Computed values

Calculations on Hf-site co-substituted SrHfO₃ perovskite (1 Sc + 1 Nb, 8-f.u. cell) (lowest arrangement found, stress-free, space group P-1, pseudocubic axes a ≤ b ≤ c) with DFT (PBEsol) (remark: not checked against measurements) yield a lattice parameter a of 4.054 Å, a b lattice parameter of 4.059 Å, a unit-cell edge length c of 4.061 Å, a formula-unit volume of 66.82 Å3, an average M–X–M angle between connected octahedra of 157.2 degrees and a max(abs(α − 90°), abs(β − 90°), abs(γ − 90°)) of 0.4 degrees.

Calculations on Er-substituted AlN in the layered hexagonal phase, kept flat, with Er at 25% cation-site occupancy (stress-free, one quasi-random Al36Er12N48 cell) with DFT (PBEsol) (remark: not checked against measurements) yield a lattice parameter a of 3.456 Å and a cell parameter c of 4.426 Å.

Calculations on B-substituted GaN in the layered hexagonal phase, kept flat, with B at 8.33% cation-site occupancy (stress-free, one quasi-random Ga44B4N48 cell) with DFT-LDA (remark: not checked against measurements) yield a lattice parameter a of 3.189 Å and a cell parameter c of 4.883 Å.

With r2SCAN+rVV10, we obtain for wurtzite-structure Al₀.₆₇Sc₀.₃₃N with 18.8% cation-site occupancy by silicon and 6.25% charge-compensating metal-site vacancies (stress-free, one quasi-random Al20Sc16Si9N48 cell) (remark: not checked against measurements) a lattice parameter a of 3.262 Å and a cell parameter c of 4.877 Å.

Calculations on wurtzite GaN with substitutional Mg on 12.5% of cations, charge-compensated by N vacancies on 4.17% of the N sublattice (stress-free, one quasi-random Ga42Mg6N46 cell) with DFT-LDA (remark: not checked against measurements) yield a lattice parameter a of 3.185 Å and a cell parameter c of 5.170 Å.

With DFT (PBEsol), we obtain for Cu2Cd Laves phase (space group P63/mmc) a lattice parameter a of 4.943 Å and a cell parameter along the c axis of 7.9506 Å. Experimentally, it has a = 4.96, c = 7.99 Å (MgZn2 type (C14)).

Calculations on PtIn2 (space group Fm-3m) with RPBE yield a lattice parameter a of 6.538 Å. Experimentally, it has a = 6.36 Å (CaF2 type).

With DFT-LDA, we obtain for wurtzite GaN with Ca on 4.17% of the cation sites and Ti on 4.17% of the cation sites (stress-free, one quasi-random Ga44Ca2Ti2N48 cell) (remark: not checked against measurements) a lattice parameter a of 3.181 Å and a cell parameter c of 5.158 Å.

With DFT (PBEsol), we obtain for wurtzite GaN co-doped with Mg (8.33% of cation sites) and Hf (8.33% of cation sites) (stress-free, one quasi-random Ga40Mg4Hf4N48 cell) (remark: not checked against measurements) a lattice parameter a of 3.233 Å and a cell parameter c of 5.200 Å.

Calculations on Li₂AuGa (space group F4̄3m) with RPBE yield a lattice parameter a of 6.3134 Å. Experimentally, Li2AuGa (F-43m) has a = 6.188 Å.

Calculations on B2 RuAl (space group Pm3̄m) with DFT (PBEsol) yield a lattice parameter a of 2.9761 Å. In experiments on RuAl (Pm-3m), a = 2.992 Å (diffraction).

Calculations on wurtzite AlN alloyed with Sc at 37.5% of the cation sites (stress-free, one quasi-random Al30Sc18N48 cell) with DFT-LDA yield a lattice parameter a of 3.268 Å and a cell parameter c of 4.907 Å.

Calculations on Pca2₁ ZrO₂ with 3.12% Sr on cation sites, compensated by vacancies on 1.56% of O sites ((111) film at -3% biaxial strain, one quasi-random Zr31SrO63 cell) with r2SCAN meta-GGA (remark: not checked against measurements) yield a lattice parameter a of 5.229 Å, a unit-cell parameter b of 5.028 Å and a cell parameter c of 5.074 Å.

With DFT-LDA, we obtain for zinc blende AlN co-doped with 25% Mg and 25% Zr on the cation sites (stress-free, one quasi-random Al24Mg12Zr12N48 cell) (remark: not checked against measurements) a lattice parameter a of 4.568 Å.

With r2SCAN meta-GGA, we obtain for CaAuIn (space group Pnma) (axes b < a < c) a lattice parameter a of 7.379 Å, a b-axis lattice constant of 4.627 Å and a cell parameter along the c axis of 8.399 Å. Experimentally, it has a = 7.382, b = 4.594, c = 8.394 Å (diffraction, on the paper's own axes).

With DFT-LDA, we obtain for rutile TiO2 with 2 Si for Ti in 8 formula units (one quasi-random cell, stress-free, space group Cm, the ideal rutile cell's axes a ≤ b) (remark: not checked against measurements; its symmetry isn't settled) a lattice parameter a of 4.473 Å, a b lattice parameter of 4.473 Å, a unit-cell edge length c of 2.866 Å, a formula-unit volume of 28.66 Å3 and a max(abs(α − 90°), abs(β − 90°), abs(γ − 90°)) of 0.9 degrees.